Calculated properties

| compound | symmetry | experiment | method | magnetic moment [μB per atom] |
|---|---|---|---|---|
| FeB | Cmcm | FeB (beta-FeB type, Pnma): saturation moment per atom 0.55 μB (4 K, magnetometry) | r2SCAN meta-GGA | 1.0 |